DFT results

Calculations on Nb3As (P42/n, tetragonal) with r²SCAN yield a formation energy of -0.51 eV atom⁻¹.
With r²SCAN, we obtain for NbWMn6 (Cmme) a maximum on-site magnetic moment of 3.90 μB, a net magnetization of 0.00 T, a modulus of the electron spin polarization P(E_F) of 0.00 % and an energetic preference for ferromagnetism over the lowest-lying alternative ordering of -244 meV per magnetic atom.
With r²SCAN, we obtain for MnPdAl (P63/mmc, hexagonal) a density of 7.04 g/cm³, an E_compound − E_competing phases of 8 meV/atom, an atomization energy per atom of 4.25 eV atom⁻¹ and a total DOS at the Fermi energy of 0.33 per eV per atom.
Calculations on zircon-type scandium arsenate (I41/amd, tetragonal) with r²SCAN yield a formation energy of -2.47 eV atom⁻¹.
Calculations on TiMo4Fe3 (R-3m, rhombohedral) with r²SCAN yield a formation energy of 0.10 eV atom⁻¹.
Calculations on beta-zinc molybdate with HSE06 yield a theoretical direct band gap of 3.56 eV. In the lab, it shows a band gap of 3.22 eV (wolframite).
With r2SCAN+U, we obtain for CaNiScO4 (Pc, monoclinic) a formation energy of -2.62 eV atom⁻¹.
With r²SCAN, we obtain for Sm2Mn2AlGe2Si (Amm2, orthorhombic) a formation energy of -0.64 eV atom⁻¹.
Calculations on MnFeIn2O6 (R3m) with r2SCAN+U yield a formation energy of -1.87 eV atom⁻¹.
Calculations on La5Rh3Se2 (Cmmm) with r²SCAN yield a cell volume per atom of 26.5 A^3/atom.
Calculations on Ti2Ni3As4 (P63mc, hexagonal) with r2SCAN+rVV10 yield a net spin moment of 0.00 Bohr magnetons per atom.
Calculations on D019 Mn3Ga (P63/mmc, hexagonal) with r²SCAN yield a maximum on-site magnetic moment of 3.76 μB, a net magnetization of 0.77 T, a modulus of the electron spin polarization P(E_F) of 5 % and an energetic preference for ferromagnetism over the lowest-lying alternative ordering of -94 meV per magnetic atom. When it is measured, the ordered moment is 2.4 μB (D0_19, for Mn). When Mn3Ga (D0_19, P63/mmc) is measured, the saturation magnetisation is 0.0591 T (300 K, sputtered film on Ru (0001)).
Calculations on NiNb2O6 (P42/mnm) with G0W0 from r2SCAN yield a G0W0/r2SCAN lowest spin-allowed direct bandgap of 2.92 eV, a spin splitting of the conduction band edge (r2SCAN+G0W0) of 0.00 eV, a fundamental gap from single-shot GW on top of r²SCAN of 2.91 eV and a quasiparticle spin splitting of the VB edge in r²SCAN-based G_0W_0 of 0.00 eV. In the lab, NiNb2O6 (columbite-type orthorhombic, Pbcn) shows a band gap of 2.2 eV.
Calculations on SrY2O4 (Pnma) with r²SCAN yield a theoretical direct band gap of 4.29 eV. When SrY2O4 (Pnma) is measured, the band gap is 6.1 eV (vacuum-ultraviolet reflectance).
With r²SCAN, we obtain for Fe2P3O10Cl (Pc) a K_0 of 39 GPa.
Calculations on TiVMoSe5 (P-1) with r2SCAN+rVV10 yield a net spin moment of 0.00 Bohr magnetons per atom.
Calculations on black dioptase (copper metasilicate) (R-3, rhombohedral) with r2SCAN+U+rVV10 yield a K_0 of 89 GPa.
With r2SCAN+U+rVV10, we obtain for V2MoO7 (P4mm, tetragonal) a formation energy of -2.09 eV atom⁻¹.
Calculations on Rh3SbTe5 (P63/mmc, hexagonal) with r2SCAN+rVV10 yield a net spin moment of 0.00 Bohr magnetons per atom.
Calculations on Sc3WO6 (Ibca, orthorhombic) with r2SCAN+U yield a net spin moment of 0.00 Bohr magnetons per atom.
Calculations on InTiO (P-6m2, hexagonal) with r²SCAN yield a net spin moment of 0.00 Bohr magnetons per atom.
Calculations on Mg4Fe9Cu2Cd3Al10 (Pmmm, orthorhombic) with r2SCAN+rVV10 yield a density of 5.50 g/cm³, an E_compound − E_competing phases of 50 meV/atom, an atomization energy per atom of 3.77 eV atom⁻¹ and a total DOS at the Fermi energy of 0.27 per eV per atom.
Calculations on LiV2OF7 (P-4c2, tetragonal) with r2SCAN+U+rVV10 yield a net spin moment of 0.00 Bohr magnetons per atom.
With r²SCAN, we obtain for BaAuInO4 (I4/mcm) a cell volume per atom of 18.3 A^3/atom.